DFT results

NbSn₂PtS₈ [No. 10] | optPBE-vdW | V/N 22.8 Å³/atom
Cs2TaOBr5 [I4mm] | MACE-MPA-0 (machine-learned potential) | V/N 37.8 Å³/atom
SeOF₂ [No. 11], at a pressure of 3 GPa | PBEsol+D3 | V/N 12.8 Å³/atom [experiment: SeOF2 (Pca21) at ambient pressure: volume 16.44 Å³/atom (diffraction)]
half-Heusler HfIrBi [No. 216] | HSE06 | V/N 21.8 Å³/atom
TiIr₂Ga [No. 139] | HSE12s | V/N 14.1 Å³/atom
InGaN₂ [No. 115], under biaxial strain of -2% in the (100) plane | GFN1-xTB (tight binding) | V/N 14.5 Å³/atom
In₂Al₅As₄Bi₃ [No. 160] | r2SCAN | V/N 28.2 Å³/atom
Hg₄SSeTe₂ [No. 121], +2.4% axial strain in the [110] direction | Stillinger-Weber (force field) | V/N 30.2 Å³/atom